{"formula": "Ga3Al3Rh4Ir2", "sg": "Pmmm", "xc": "HSE03+SOC", "density of states N(E) averaged over approximately EF ± 0.4 eV [states/eV per atom]": 0.265}
{"formula": "Sn3S2Se2Te2", "sg": "P3m1", "xc": "rev-vdW-DF2", "density of states N(E) averaged over approximately EF ± 0.2 eV [states/eV per atom]": 0.330}
{"formula": "Ni5Pd", "sg": "P4/mmm", "xc": "DFT-LDA", "density of states N(E) averaged over approximately EF ± 0.2 eV [states/eV per atom]": 1.709, "near-EF spin polarization [%]": -75.24, "max. atomic spin moment ms [Bohr magnetons]": 0.619}
{"formula": "RhAuGeS4", "sg": "Imma", "case": "-2.25% biaxial strain in the (100) plane", "xc": "HSE06 hybrid DFT", "lattice parameter along the a axis [Å]": 7.293, "unit-cell edge length b [Å]": 7.051, "unit-cell parameter c [Å]": 9.740, "D_calc [g/cm^3]": 6.641, "⟨dNN⟩ [Å]": 2.349, "shortest bond length from Au to its first coordination sphere [Å]": 2.385}
{"formula": "Co2Zr8N", "sg": "C2/m", "case": "+1.2% uniaxial strain along [010]", "xc": "r2SCAN meta-GGA", "atomic volume [Å3/atom]": 19.0}
{"formula": "SnCo8", "sg": "I4/mmm", "case": "spins alternating (001) planes", "xc": "GGA-PBEsol", "magnetic moment [μB/atom]": 0.00}
{"formula": "C8H10", "sg": "P2_1/c", "case": "at 1 GPa", "xc": "PET-OMat-S+D3(BJ) (machine-learned potential)", "atomic volume [Å3/atom]": 8.0, "expt.": "C8H10 (P21/c) at ambient pressure: volume = 9.18 Å³/atom (160 K, diffraction)"}
{"formula": "Cu2USr2S5", "sg": "C2/m", "case": "+3% uniaxial strain along [001], other dimensions held", "xc": "HISS", "calculated Eg [eV]": 1.78}
{"formula": "ZnAg2SiTe3S", "sg": "P1", "xc": "PET-OMat-S (machine-learned potential)", "bulk elastic modulus [GPa]": 43}
{"formula": "Al8Ir", "sg": "I4/mmm", "case": "at 5 GPa", "xc": "r2SCAN meta-GGA", "density of states N(E) averaged over approximately EF ± 0.2 eV [states/eV per atom]": 0.403}
{"formula": "TiWCo6", "sg": "Fm-3m", "xc": "GGA-PBEsol", "atomic volume [Å3/atom]": 11.0}
{"formula": "In3AgSb2Se2", "sg": "P-4m2", "xc": "MACE-MPA-0 (machine-learned potential)", "bulk elastic modulus [GPa]": 41}